First-principles data

Crystal & Symmetry & Case & lab value & Theory & Remark & Result \\
\hline
BiMn & #194 & - & ordered moment 3.9 μB (for Mn, at 5 K, by neutron diffraction, on a single crystal) & r2SCAN meta-GGA & - & near-Fermi-level density of states (DOS, window half-width ≈ 0.4 eV) 0.367 states/eV per atom; spin polarization ratio near the Fermi energy 16.88 %; largest on-site spin moment 4.047 μ_B \\
NbTaC & #156 & point defect $\mathrm{B_{C}}$, 1 in every 9 substituted & - & GGA-PBEsol & - & near-Fermi-level density of states (DOS, window half-width ≈ 0.4 eV) 0.414 states/eV per atom \\
CoMnP & Pnma & - & - & GGA-PBE & - & near-Fermi-level density of states (DOS, window half-width ≈ 0.4 eV) 0.493 states/eV per atom; spin polarization ratio near the Fermi energy -20.83 %; largest on-site spin moment 2.738 μ_B \\
LiIn3 & Pm-3m & Ga substituting for In, 1 in 24 & - & r2SCAN meta-GGA & - & near-Fermi-level density of states (DOS, window half-width ≈ 0.4 eV) 0.336 states/eV per atom \\
WNbSe$_{3}$Te & #156 & point defect $\mathrm{Ti_{Nb}}$, 1 in every 4 substituted & - & PBE+D3(BJ) & doubtful: the average over energy may be far from the value at the Fermi level itself, and can even change the other way & near-Fermi-level density of states (DOS, window half-width ≈ 0.4 eV) 0.476 states/eV per atom \\
zinc-blende BiGa & - & point defect $\mathrm{V_{Bi}}$ (q = 0), 32-atom supercell & - & AM05 & - & near-Fermi-level density of states (DOS, window half-width ≈ 0.4 eV) 0.377 states/eV per atom \\
Cu$_{2}$Ca$_{3}$O$_{4}$Cl$_{2}$ & #139 & - & - & r2SCAN+D4 & - & near-Fermi-level density of states (DOS, window half-width ≈ 0.4 eV) 0.135 states/eV per atom \\
NiMg$_{3}$O$_{4}$ & #221 & - & - & DFT-LDA & not the ground state & near-Fermi-level density of states (DOS, window half-width ≈ 0.4 eV) 0.228 states/eV per atom; largest on-site spin moment 0.000 μ_B \\